Compound	Space group	Case	measured	Theory	Remark	Result
MgAg4Cd2Sn	R-3m, No. 166	-	-	DFT (PBE)	-	formation energy -0.07 eV per atom
SrCaAsI	Pmm2, No. 25	-	-	PET-OMAD-S (machine-learned potential)	-	lowest optical phonon at the zone centre (negative if imaginary) 35.23 cm⁻¹
InBSeF4	F-43m, No. 216	-	-	DFT (PBE)	-	lattice constant a 7.401 Å; density 4.598 g/cm³; mean distance to the nearest neighbour 1.891 Å
SiGe	R3m, No. 160	-	-	PET-MAD-S 1.6 (machine-learned potential)	-	volume 21.4 Å³ per atom
α-cristobalite silica	-	+3% biaxial strain in the (110) plane	unstrained SiO2 (P41212): volume 14.27 Å³/atom (296 K, diffraction)	PET-OMAD-S (machine-learned potential)	-	volume 15.8 Å³ per atom
Cd3MgZn2O6	P31m, No. 157	+1% uniaxial strain along [11-20], other dimensions held	-	PBE0@PBE	-	calculated smallest direct gap 2.463 eV
Si3GeSSe7	-	2D slab	-	PW91	doubtful	work function 5.53 eV
L12 SnPt3	Pm-3m, No. 221	-	-	DFT (PBEsol)	-	density of states within about 0.2 eV of the Fermi level 0.295 states/eV per atom; mean Fermi velocity 3.118 10⁵ m/s
WMoO6	P4mm	+1% biaxial strain in the (001) plane	-	r2SCAN meta-GGA	-	calculated smallest direct gap 0.472 eV
silver arsenide (Ag3As)	Pm-3m, No. 221	-	-	PET-OMAD-S (machine-learned potential)	-	shear modulus (Hill average) 27.91 GPa; Young's modulus (Hill average) 76.89 GPa; elastic constant C11 137.9 GPa; elastic constant C12 87.90 GPa; elastic constant C44 30.05 GPa; Poisson's ratio (Hill average) 0.377
TiWRuCu	P4mm, No. 99	-	-	DFT (PBEsol)	-	volume 14.1 Å³ per atom
cobalt(II) fluoride (CoF2)	P4_2/mnm, No. 136	-	volume 11.68 Å³/atom (293 K, diffraction)	PET-OMat-S (machine-learned potential)	-	volume 12.1 Å³ per atom
Li2BaTa2O7	I4/mmm, No. 139	-1.5% uniaxial strain along [110]	-	DFT (PBEsol)	-	calculated band gap 2.15 eV
HfTaC2	R-3m, No. 166	-	Ta0.5Hf0.5C (alloy, rock salt, Fm-3m): density 13.6 g/cm³ (X-ray diffraction)	DFT (PBEsol)	-	density 13.75 g/cm³; mean distance to the nearest neighbour 2.248 Å; lattice constant a 3.195 Å; mean distance from the Hf site to its 6 nearest neighbours 2.292 Å
MoReSe4	-	2D slab, +1.5% biaxial strain in its plane	-	DFT (PBEsol)	-	work function 4.36 eV
SnSiO4	I4_1/amd, No. 141	-	-	DFT (PBEsol)	-	formation energy -2.17 eV per atom
Cr3TaCN3	P3m1	+1.6% uniaxial strain along [0001], other dimensions held	-	DFT (PBEsol)	without LO-TO splitting	highest zone-center phonon frequency 727 cm⁻¹
GeSi8C	Imm2, No. 44	-	-	DFT (PBE)	doubtful	elastic Debye temperature 591.1 K
SrIn2As2	P6_3/mmc, No. 194	-3.6% uniaxial strain along [11-20]	-	r2SCAN meta-GGA	-	volume 28.0 Å³ per atom
PbSi3Ge4	P3m1, No. 156	-3% biaxial strain in the (0001) plane	-	DFT (PBEsol)	doubtful	energy relative to the unstrained cell 19.30 meV/atom
B2 rubidium chloride	-	+0.5% biaxial strain in the (110) plane	-	DFT (PBE)	doubtful	hole mass (harmonic mean over directions) 1.457 m_e
Ag3CuAu2Sn2	Amm2, No. 38	-	-	PET-OMat-S (machine-learned potential)	-	lowest optical phonon at the zone centre (negative if imaginary) 35.13 cm⁻¹
Pb2SeTe	P-4m2, No. 115	-	PbSe0.5Te0.5 (alloy, Fm-3m): band gap 0.3 eV (300 K, optical gap)	revTPSS	-	calculated smallest direct gap 0.966 eV
MgZnO2	R-3m, No. 166	+2.25% biaxial strain in the (0001) plane	Mg0.5Zn0.5O (alloy): band gap 4.5 eV (film)	r2SCAN meta-GGA	-	calculated band gap 2.59 eV